formula; symmetry; case; theory; remark; result; expt.
AgIn2SnBi; #156; -; MACE-MPA-0 (machine-learned potential); without LO-TO splitting; highest-frequency Γ mode without LO–TO splitting 114 1/cm; -
RhAl; #99; -; HSE; -; D(E) averaged from about 0.2 eV below to about 0.2 eV above EF 0.427 states/eV per atom; -
BaIn2S2Se2; #66; -; GGA-PBEsol; -; effective mass of electrons 0.25 m_0; -
Sr2CuO3; #71; +2% uniaxial strain along [001]; GGA-PBEsol; -; "D(E) averaged from about 0.2 eV below to about 0.2 eV above EF 0.121 states/eV per atom; E(ε) − E(0) 3.045 meV atom⁻¹; σ_uniaxial (tensile > 0) 3.333 GPa"; -
BaMnCoP2; #119; -; PET-OMat-S (machine-learned potential); -; volume 18.4 Å³ per atom; -
LuScTe2BrCl; #25; +3% biaxial strain in the (001) plane; vdW-DF-cx; -; computed band-gap energy 0.78 eV; -
Ca4SnN4; #2; -; GGA-PBEsol; -; min. optical phonon freq. at Γ (imag. as negative) 96.12 1/cm; -
RuRhGaGe; #216; on the lattice of RuCoGaGe; OFR2; -; "D(E) averaged from about 0.2 eV below to about 0.2 eV above EF 0.256 states/eV per atom; mean Fermi speed 4.002 10⁵ m/s"; -
Ca2HfS4; I4/mmm; -; MACE-MPA-0 (machine-learned potential); -; volume 24.4 Å³ per atom; -
AlHI; Immm; -; GGA-PBEsol; -; computed band-gap energy 0.49 eV; -
Mg2Hf2AsP3; #6; -; GGA-PBEsol; -; "longitudinal acoustic velocity (polycrystalline average) 5.038 km s⁻¹; transverse sound velocity vt of the polycrystalline aggregate 2.841 km s⁻¹; Debye temperature from elastic wave velocities 354.6 K"; -
GdPd2In; Fm-3m; -1% biaxial strain in the (001) plane; r²SCAN; without LO-TO splitting; highest-frequency Γ mode without LO–TO splitting 141 1/cm; -
Ba2NF; #166; at 6 GPa; GW (G0W0@PBE); -; computed smallest direct gap 1.585 eV; -
NaTiFeBiO6; R3; -; AM05; -; "D(E) averaged from about 0.4 eV below to about 0.4 eV above EF 0.386 states/eV per atom; spin polarisation near the Fermi level -75.15 %; maximum local spin moment 1.663 μB"; -
IrPb; #63; -; PET-OMat-S (machine-learned potential); -; volume 21.7 Å³ per atom; IrPb (P63/mmc): volume = 19.21 Å³/atom (diffraction)
CaAlAs; #139; -; HSE; -; D(E) averaged from about 0.2 eV below to about 0.2 eV above EF 0.408 states/eV per atom; -